ScInS₂ (R3̄m)
functional: PET-OMAD-S (machine-learned potential)
elastic constant C44: 25.86 GPa
Poisson's ratio (Hill average): 0.264
longitudinal speed of sound in a polycrystal: 4.598 km/s
transverse speed of sound in a polycrystal: 2.603 km/s
elastic Debye temperature: 309.6 K

15R-carborundum, biaxially strained by +0.8% in the (112̄0) plane
functional: MACE-MPA-0 (machine-learned potential)
volume: 10.7 Å³ per atom
measured: unstrained SiC (P3m1): volume 10.34 Å³/atom (diffraction)

ZrCoNiZn (F4̄3m)
functional: DFT-LDA
calculated band gap: 0.00 eV

Lu₂InBiO₆ (R3)
functional: r²SCAN
volume: 14.1 Å³ per atom

Ga₃AlP₂As₂ (P3m1), [11̄00] axis strained uniaxially by +0.8%
functional: GGA-PBEsol
remark: without LO-TO splitting
highest zone-center phonon frequency: 417 cm⁻¹

Ca₆Bi₃IBr₂ (C2/m)
functional: GGA-PBEsol
bulk modulus: 26 GPa

NbMo₂Ir (Ama2)
functional: GGA-PBEsol
lowest optical phonon at the zone centre (negative if imaginary): 71.23 cm⁻¹

Zr₄Al (I4/m)
functional: optB88-vdW
calculated band gap: 0.00 eV